DFT results

* BiSb3Te6, sheet: AM05 conduction band minimum below the vacuum level 4.2 eV
* cubic strontium hafnium oxide (Pm-3m): DFT-PBE (remark: doubtful: it includes the strain energy of another functional's geometry) E_f -3.4 eV atom⁻¹ [experiment: SrHfO3 (Pnma): formation enthalpy = -1784 kJ/mol (298 K, Kubaschewski's thermochemical tables)]
* rhombohedral Ga4AlPAs4 (R3m): DFT-PBEsol length of lattice vector a 3.975 Å, cell parameter along the c axis 48.70 Å, ρ_calc 4.758 g cm⁻³, mean nearest-neighbour (NN) spacing 2.422 Å
* Ba2HfNbO6 (P4/mmm), at 8 GPa: PET-OMAD-S (machine-learned potential) volume per atom 13 A^3/atom
* tetragonal Fe2CoNi (I4/mmm): DFT-PBEsol average Fermi velocity 3.036 10⁵ m/s, largest single-site spin moment (m_max) 2.584 μ_B, isotropically averaged Drude plasma energy 6.080 eV, bare in-plane plasma frequency ωp,ab 6.320 eV, ħω_p,c 5.571 eV, (ρλ)_avg over directions 6.435 10⁻¹⁶ Ω m²
* wurtzite aluminum monophosphide, +3% uniaxial strain along [11-20]: DFT-PBE strain energy Es 6.876 meV per atom, uniaxial stress (+ tensile, − compressive) 3.520 GPa
* tetragonal ordered InP0.5As0.5 (P-4m2), +3% uniaxial strain along [100]: MACE-MPA-0 (machine-learned potential) volume per atom 28 A^3/atom
* tetragonal Na2Mn2AsSb (P4mm): PET-OMat-S (machine-learned potential) (remark: doubtful: it relaxed to a cell whose proportions differ from the given one's by over 8%) modulus of rigidity (Hill average) 16.71 GPa, E_Hill 43.81 GPa, νH 0.311, polycrystalline longitudinal elastic wave velocity vl 3.558 km/s, shear sound speed (polycrystalline) 1.864 km/s, elastic-constant Debye temperature TD 227.6 K
* HfTi4Se10 (P-3m1), at 3 GPa: WC DOS near EF (about ±0.4 eV) 0.294 states/eV per atom
* ordered Ti0.5Zr0.5Se2, freestanding sheet: MACE-MPA-0 (machine-learned potential) E_f -1.2 eV atom⁻¹
* monoclinic Pb3Si5 (Cm): DFT-PBE (remark: doubtful: it includes the strain energy of another functional's geometry) E_f 0.3 eV atom⁻¹
* beta-trisilicon tetranitride, -0.5% uniaxial strain along [0001]: DFT-PBEsol calculated direct gap Eg,dir 4.422 eV [experiment: unstrained Si3N4 (γ, spinel, Fd-3m): band gap = 5.05 eV (direct)]